- rock-salt VC (Fm-3m), +1.6% biaxial strain in the (001) plane: GGA-PBEsol volume 9.0 Å³/atom; vs expt.: unstrained VC (Fm-3m): volume = 9.14 Å³/atom (diffraction)